DFT results

r²SCAN run on Y2Co (C2/m) finished: site magnetic moment (max.) = 1.31 Bohr magnetons, saturation magnetization = 0.00 T, unsigned degree of spin polarisation at EF = 0.00 %, energy advantage of parallel spin alignment over the best alternative arrangement = -34 meV per magnetic atom
r²SCAN run on NiRuS4 (P21/c) finished: site magnetic moment (max.) = 1.24 Bohr magnetons, saturation magnetization = 0.00 T, energy advantage of parallel spin alignment over the best alternative arrangement = -68 meV per magnetic atom
r2SCAN+U run on Magnéli phase V5O9 (P-1) finished: site magnetic moment (max.) = 1.42 Bohr magnetons, saturation magnetization = 0.58 T, unsigned degree of spin polarisation at EF = 100 %, energy advantage of parallel spin alignment over the best alternative arrangement = 10 meV per magnetic atom
r²SCAN run on La2AlGe (Amm2) (remark: the magnetic order is undecided) finished: site magnetic moment (max.) = 0.18 Bohr magnetons, saturation magnetization = 0.11 T, unsigned degree of spin polarisation at EF = 39 %, energy advantage of parallel spin alignment over the best alternative arrangement = 1 meV per magnetic atom
r²SCAN run on Ca7Zr4NbO16 (Cm) (remark: the magnetic order is undecided) finished: site magnetic moment (max.) = 1.27 Bohr magnetons, saturation magnetization = 0.00 T, energy advantage of parallel spin alignment over the best alternative arrangement = -15 meV per magnetic atom
r2SCAN+rVV10 run on Co2NbTe2 (Pnma) finished: site magnetic moment (max.) = 1.24 Bohr magnetons, saturation magnetization = 0.00 T, unsigned degree of spin polarisation at EF = 0.00 %, energy advantage of parallel spin alignment over the best alternative arrangement = -19 meV per magnetic atom
r2SCAN+U run on Ba7W16SbO48 (P1) finished: site magnetic moment (max.) = 0.46 Bohr magnetons, saturation magnetization = 0.18 T, energy advantage of parallel spin alignment over the best alternative arrangement = 5 meV per magnetic atom
r²SCAN run on Ni2GaS3 (Pnma) finished: site magnetic moment (max.) = 0.91 Bohr magnetons, saturation magnetization = 0.00 T, unsigned degree of spin polarisation at EF = 0.00 %, energy advantage of parallel spin alignment over the best alternative arrangement = -7 meV per magnetic atom
r²SCAN run on Co13Ni16 (I-43m) finished: site magnetic moment (max.) = 2.03 Bohr magnetons, saturation magnetization = 1.31 T, unsigned degree of spin polarisation at EF = 69 %, energy advantage of parallel spin alignment over the best alternative arrangement = 36 meV per magnetic atom
r²SCAN run on D022 VPt3 finished: site magnetic moment (max.) = 1.37 Bohr magnetons, saturation magnetization = 0.00 T, unsigned degree of spin polarisation at EF = 0.00 %, energy advantage of parallel spin alignment over the best alternative arrangement = -21 meV per magnetic atom; vs observed: saturation moment per atom = 0.025 μB (4.2 K, high-field magnetization to 150 kOe); VPt3 (phase not stated): ordered moment = 1 μB (for V, 1.7 K, atomically ordered)
r²SCAN run on InCrO3 (R3c) finished: site magnetic moment (max.) = 2.42 Bohr magnetons, saturation magnetization = 0.00 T, energy advantage of parallel spin alignment over the best alternative arrangement = -1 meV per magnetic atom; vs observed: InCrO3 (Pnma): ordered moment = 2.5 μB (for Cr, 1.5 K, neutron powder diffraction)
r²SCAN run on Ti2FeCoSb2 (R3m) finished: site magnetic moment (max.) = 1.85 Bohr magnetons, saturation magnetization = 0.11 T, unsigned degree of spin polarisation at EF = 95 %, energy advantage of parallel spin alignment over the best alternative arrangement = 7 meV per magnetic atom
r²SCAN run on TiVIr2 (Cmcm) finished: site magnetic moment (max.) = 0.90 Bohr magnetons, saturation magnetization = 0.00 T, unsigned degree of spin polarisation at EF = 0.00 %, energy advantage of parallel spin alignment over the best alternative arrangement = -14 meV per magnetic atom
r2SCAN+rVV10 run on RbGd2AgS4 (Cmcm) finished: site magnetic moment (max.) = 6.96 Bohr magnetons, saturation magnetization = 0.00 T, energy advantage of parallel spin alignment over the best alternative arrangement = -4 meV per magnetic atom
r²SCAN run on Gd2W3O12 (C2/c) (remark: the magnetic order is undecided) finished: site magnetic moment (max.) = 6.88 Bohr magnetons, saturation magnetization = 0.69 T, energy advantage of parallel spin alignment over the best alternative arrangement = 0.0 meV per magnetic atom
r²SCAN run on Cu3Pt3S8 (R-3m) finished: site magnetic moment (max.) = 0.31 Bohr magnetons, saturation magnetization = 0.00 T, unsigned degree of spin polarisation at EF = 0.00 %, energy advantage of parallel spin alignment over the best alternative arrangement = -10 meV per magnetic atom